{"compound": "AlPO4", "space_group": "P21", "method": "SCAN", "remark": "doubtful: it includes the strain energy of another functional's geometry", "E_form [eV atom⁻¹]": -3.0, "observed": "AlPO4 (P3221): formation enthalpy -2.995 eV/atom (298.15 K, HF solution calorimetry of Juza et al.)"}
{"compound": "Al3GaS4Se2", "space_group": "Cm", "system": "on the lattice of Al3InS4Se2", "method": "HSE06", "remark": "without LO-TO splitting", "highest phonon wavenumber at q = 0 (without LO–TO splitting) [cm-1]": 484}
{"compound": "Sn3SSe2Te3", "space_group": "P3m1", "method": "mBEEF", "DOS within ~0.2 eV of E_F [states/eV per atom]": 0.459}
{"compound": "Al3Ag", "space_group": "Pmmm", "method": "HSE06", "DOS within ~0.2 eV of E_F [states/eV per atom]": 0.293}
{"compound": "Zn8S5Te3", "space_group": "P3m1", "method": "r2SCAN", "remark": "doubtful", "lattice thermal conductivity κ_L along c at 300 K [W m-1 K-1]": 6.251}
{"compound": "V5Si", "space_group": "Cmmm", "system": "at 4.5 GPa", "method": "HSE06", "theoretical E_gap [eV]": 0.0}
{"compound": "BeTe", "space_group": "F-43m", "system": "-2.25% uniaxial strain along [110]", "method": "PBEsol", "wavenumber of the lowest-lying optical phonon at the Brillouin zone centre (negative if imaginary) [cm-1]": 475.5, "mean κ_lat (T = 300 K) [W m-1 K-1]": 85.83, "Tr(κ_L)/3 at 300 K with zero isotopic mass variance [W m-1 K-1]": 168.4}
{"compound": "cubic antiperovskite Sr3SiO", "space_group": "Pm-3m", "method": "LDA", "longitudinal wave velocity of the polycrystalline aggregate [km/s]": 5.244, "polycrystalline shear wave velocity [km/s]": 3.214, "Debye temperature Θ_D from the average sound velocity [K]": 365.8}
{"compound": "InCd2AuS4", "space_group": "I-42m", "method": "mTASK", "theoretical smallest direct gap [eV]": 1.436}
{"compound": "Sc2CAs", "space_group": "P63/mmc", "method": "LDA", "V/N [Å³ per atom]": 15}
{"compound": "W2NbCN2", "space_group": "Cm", "method": "r2SCAN", "V/N [Å³ per atom]": 10}
{"compound": "zinc diphosphide", "space_group": "I4122", "method": "GW (G0W0 from PBEsol)", "theoretical E_gap [eV]": 1.4, "observed": "ZnP2 (black modification (type 2)): band gap 1.6 eV (single crystal, 2 K, from C exciton series, E parallel to c)"}
{"compound": "AlAuSe2", "space_group": "I-42d", "method": "HSE06", "E_form [eV atom⁻¹]": -0.6}
{"compound": "WMoSi2C4", "space_group": "P3m1", "method": "r2SCAN+SOC", "theoretical E_gap [eV]": 0.0}
{"compound": "In3BP4", "space_group": "Pmm2", "method": "PET-MAD-S 1.6 (machine-learned potential)", "wavenumber of the lowest-lying optical phonon at the Brillouin zone centre (negative if imaginary) [cm-1]": 66.94, "mean κ_lat (T = 300 K) [W m-1 K-1]": 11.56, "Tr(κ_L)/3 at 300 K with zero isotopic mass variance [W m-1 K-1]": 11.59}
{"compound": "ZnAgCdPt", "space_group": "P4mm", "system": "on the lattice of PtAuAgZn", "method": "HSE03+SOC", "theoretical E_gap [eV]": 0.0}